Calculated properties

[r2SCAN+rVV10] Ba3Y4O9 in R-3: average volume per atom = 16.9 Å³/atom
[HSE06+D3] Pb18TiSnO22 in I4, non-spin-polarized: average volume per atom = 17.8 Å³/atom
[HSE06+D3] SbOBr (antimony oxybromide) in P4/nmm: average volume per atom = 19.0 Å³/atom
[r2SCAN+rVV10] Cs2(OH)Cl in P21/m: average volume per atom = 25.1 Å³/atom
[r2SCANh] K2Ag2GeS4 in Fddd: average volume per atom = 25.0 Å³/atom [expt.: K2Ag2GeS4 (C2/c): volume = 24.66 Å³/atom (diffraction)]
[r2SCAN meta-GGA] tetragonal NbRu: average volume per atom = 15.8 Å³/atom [expt.: volume = 15.21 Å³/atom (diffraction)]
[r2SCAN meta-GGA] MnRhAl2 in P4/mmm: average volume per atom = 13.4 Å³/atom
[r2SCAN meta-GGA] La3GaOS5 in Pnma: average volume per atom = 22.0 Å³/atom [expt.: volume = 21.67 Å³/atom (diffraction)]
[r2SCAN+rVV10] Mg2CdTe3 in Cc: average volume per atom = 33.8 Å³/atom
[r2SCAN meta-GGA] CaRhGe in P4/nmm: average volume per atom = 20.2 Å³/atom
[r2SCAN meta-GGA] Cr3NiP4 in Pm: average volume per atom = 12.7 Å³/atom
[r2SCAN meta-GGA] MnSc16Ge15O56 in R-3m: average volume per atom = 10.1 Å³/atom